Simulation summary

[optB88-vdW] hexagonal niobium arsenide (NbAs) in P-6m2, #187: lowest optical-branch frequency at the BZ center (negative for an imaginary mode) = 240.0 cm-1
[GGA-PBE] 4H-Ge in P63/mmc, -3% biaxial strain in the (0001) plane: strain energy = 21.59 meV atom⁻¹, average in-plane normal stress (+ tensile, − compressive) = -5.126 GPa
[r²SCAN] hexagonal yttrium scandate (YScO₃) in P6₃/mmc, #194: computed E_gap = 3.7 eV [lab value: YScO3 (amorphous): band gap = 6.0 eV (film)]
[LAK] trigonal Sn₂Ge₃C₃ in P3m1, #156: density of electronic states g(E) within roughly 0.2 eV on either side of the Fermi level = 0.071 states/eV per atom
[r²SCAN] trigonal Pb₄Nb₂C₃Ge₃ in P3m1, #156: density of electronic states g(E) within roughly 0.4 eV on either side of the Fermi level = 0.403 states/eV per atom
[GGA-PBE] orthorhombic GaAlIn₆S₈ in Amm2, #38, under biaxial strain of +1.2% in the (010) plane: volume = 28 Å3/atom
[r2SCAN+rVV10] trigonal Zr₅S₂Se₈ in P-3m1, #164: computed smallest direct gap = 1.129 eV
[r²SCAN] rhombohedral Zn₃MgCa₂O₆ in R3, #146, under biaxial strain of -3% in the (0001) plane: computed smallest direct gap = 2.253 eV
[GGA-PBEsol] cubic Laves phase Al₂Lu: density of electronic states g(E) within roughly 0.2 eV on either side of the Fermi level = 0.586 states/eV per atom
[PBEsol+D3] ilmenite CdSnO3 in R-3, -1% biaxial strain in the (0001) plane: electron effective mass m* = 0.16 m₀
[GGA-PBEsol] tetragonal Ga₃As₂Sb in I-4m2, #119, fixed Al₃As₂Sb cell: mean distance to the closest neighbouring atom = 2.511 angstrom, mean Ga-site bond distance (CN = 4) = 2.530 angstrom
[GGA-PBE] trigonal MgCdO₂ in P3m1, #156: ΔE_f = -1.8 eV/atom
[GGA-PBE] GaAlP2 in R3m: bulk modulus B_0 = 80 GPa
[r2SCAN+rVV10] rhombohedral Mo₄Se₃ in R-3m, #166: computed E_gap = 0.0 eV
[r²SCAN] monoclinic PtIr₂TiSi₄ in Pm, #6, [010] axis strained uniaxially by -1%: distance from Ti to its farthest first-shell neighbor = 2.655 angstrom, average strain perpendicular to the loading direction = 0.529 %
[r²SCAN] trigonal Al₁₀WTa in P312, #149, [11-20] axis strained uniaxially by +1.2%: strain energy = 1.504 meV atom⁻¹, uniaxial tensile stress (negative in compression) = 2.521 GPa
[r²SCAN] orthorhombic Mo₄Ta₃Ti in Cmm2, #35, under biaxial strain of +0.5% in the (010) plane: lattice parameter a = 3.223 angstrom, b-axis lattice constant = 4.611 angstrom, lattice parameter c = 17.96 angstrom, mass density = 12.13 g/cm^3, mean distance to the closest neighbouring atom = 2.724 angstrom, minimum first-shell coordination distance d_min of Mo = 2.686 angstrom
[WC] trigonal Zn₃CdMg₂Se₆ in P3m1, #156: volume = 25 Å3/atom
[PBE+D3(BJ)] monoclinic HfSSe in C2/m, #12, at a pressure of 1.5 GPa: distance from Hf to its farthest first-shell neighbor = 2.651 angstrom, relative volume change = -3.860 %
[GGA-PBE] orthorhombic Zr₂SrBaO₆ in Cmcm, #63, under biaxial strain of -0.8% in the (001) plane: strain energy = 1.805 meV atom⁻¹, average in-plane normal stress (+ tensile, − compressive) = -2.357 GPa
[PBE+D3(BJ)] trigonal Sn₃GeSe₈ in P-3m1, #164: lattice parameter a = 7.569 angstrom, lattice parameter c = 5.967 angstrom, mass density = 5.949 g/cm^3, mean distance to the closest neighbouring atom = 2.655 angstrom
[GGA-PBEsol] NaLiB2F8 in Amm2: distance from B to its farthest first-shell neighbor = 1.417 angstrom
[r²SCAN] NbW2Ta in P2/m, -1.6% biaxial strain in the (001) plane: volume = 17 Å3/atom
[PET-OMat-S (machine-learned potential)] Cr2As in P4/nmm, -2% biaxial strain in the (001) plane: volume = 13 Å3/atom [lab value: unstrained Cr2As (P4/nmm): volume = 13.64 Å³/atom (diffraction)]
[PET-MAD-S 1.6 (machine-learned potential)] L12 PdCu3 in Pm-3m, on the lattice of AuCu3: v_L (polycrystal) = 4.086 km/s, polycrystalline transverse sound velocity = 2.170 km/s, Θ_D (elastic) = 306.1 K [lab value: unstrained PdCu3 (disordered fcc (A1), Fm-3m): Debye temperature = 323 K (calorimetric)]
[PBE0@PBE] InHgAsS3 in Cc: computed E_gap = 2.1 eV
[GGA-PBE] rhombohedral TiMg₂GeO₆ in R3, #146: mass density = 4.268 g/cm^3, mean distance to the closest neighbouring atom = 1.917 angstrom, lattice parameter a = 5.064 angstrom, lattice parameter c = 13.94 angstrom, mean Ti-site bond distance (CN = 6) = 1.992 angstrom
[GGA-PBEsol] monoclinic TaLaMg₂O₆ in C2/m, #12: computed E_gap = 3.1 eV
[GGA-PBEsol] monoclinic VTiHf₂O₈ in C2/m, #12, under biaxial strain of -2.4% in the (001) plane: lattice parameter a = 9.110 angstrom, b-axis lattice constant = 6.023 angstrom, lattice parameter c = 4.807 angstrom, mass density = 7.351 g/cm^3, mean distance to the closest neighbouring atom = 1.951 angstrom, minimum first-shell coordination distance d_min of O = 1.916 angstrom
[PBE+rVV10L] Sr3SnO4, sheet (remark: doubtful): electron affinity (EA) = 2.5 eV
[GGA-PBE] rocksalt scandium arsenide, +2% biaxial strain in (001), no Poisson relaxation (remark: without LO-TO splitting): highest Γ-point phonon frequency = 232 cm-1
[PET-MAD-S 1.6+D3(BJ) (machine-learned potential)] arsenic telluride (As₂Te₃), nanosheet, uniaxial strain ε_xx = -0.75%, x ∥ shortest lattice vector (remark: without LO-TO splitting): highest Γ-point phonon frequency = 212 cm-1